First-principles data

Boltzmann equation in r2SCAN+U predicts that MgV5O10 (space group P1) has a wave-like tunneling fraction of the lattice thermal conductivity at 300 K from the Boltzmann transport equation with r2SCAN+U of 19.51 % and an average frequency-normalised phonon broadening at 300 K from r2SCAN+U Boltzmann transport calculations of 4.17 %.
r2SCAN+rVV10 gives the (111) surface of Fe5Sn (space group Cmmm) a specific surface energy of 1.96 J/m².
hybrid DFT (HSE06) predicts that SrZnSnSe4 (space group Fdd2) has a computed smallest valence-to-conduction band separation at the same k-point of 2.57 eV and a computed band gap including spin-orbit coupling of 2.48 eV. Experimentally, SrZnSnSe4 (orthorhombic) has a band gap of 1.82 eV.
Boltzmann transport with scattering in proportion to the density of states (r2SCAN's bands fitted to HSE06's, with spin-orbit coupling) gives Al2SnTe (space group I-42d) (temperature: 600, bands: hse06, doping: 19) a S (n_e = 10¹⁹ cm⁻³, T = 600 K, τ⁻¹ ∝ DOS) of -349 uV/K and a p-type Seebeck coefficient S (10¹⁹ cm⁻³, 600 K, DOS-proportional scattering) of 305 uV/K.
HSE06 with spin-orbit coupling where it matters, averaged at 300 K, over all directions gives thortveitite (Sc2Si2O7) (space group C2/m) an avg. m_h* at the HSE06 level of 3.48 mₑ.
DFT (r2SCAN) predicts that Mg2Ga5 (310) (space group I4/mmm, #139) has an electron work function of 3.83 eV.
r2SCAN+rVV10 predicts that CuAuTe2Se2 (space group P2/c, #13) has a net magnetic moment μ of 0.00 Bohr magnetons per atom.
r2SCAN+rVV10 predicts that wurtzite InAs (space group P63mc) has a computed band-gap energy of 0.18 eV. In experiments on InAs (wurtzite, P63mc), the band gap is 0.44 eV (nanostructure, 300 K, polarized photocurrent spectroscopy).
DFT (r2SCAN) predicts that Ca3ScPd4 (space group Pmmm, #47) has a bulk modulus of 65 GPa.
DFT (r2SCAN) gives the (11-20) surface of YMg2Au3 (space group P-3m1) a specific surface energy of 1.05 J/m².
DFT (r2SCAN) predicts that titanium orthosilicate (space group Cmmm, #65) has a computed band-gap energy of 1.49 eV.
anisotropic Eliashberg theory in r2SCAN predicts that MgCu2-type LuAl2 has a T_c (anisotropic Eliashberg, r2SCAN) of 0.1 K. Experiment gives it a superconducting temperature of 1.02 K (C15 (Cu2Mg type)).